First-principles data

La₄YSe₅ (No. 139), (110) facet, film 6.0 angstroms in thickness by LDA → work function 3.1 eV
hexagonal MgB₂, Zr_Mg center, 12.5% Zr doping by PBEsol → density of states within about 0.4 eV of the Fermi level 0.217 states/eV per atom
Hf₂SSe₃ (No. 156), Zr_Hf center (next to 6 Se), 1 out of 8 by MACE-MPA-0+D3(BJ) (machine-learned potential) → substitution energy 0.1 eV
TlBr (No. 194) by r²SCAN → calculated band gap 2.4 eV; vs experiment: TlBr (Pm-3m): band gap = 2.68 eV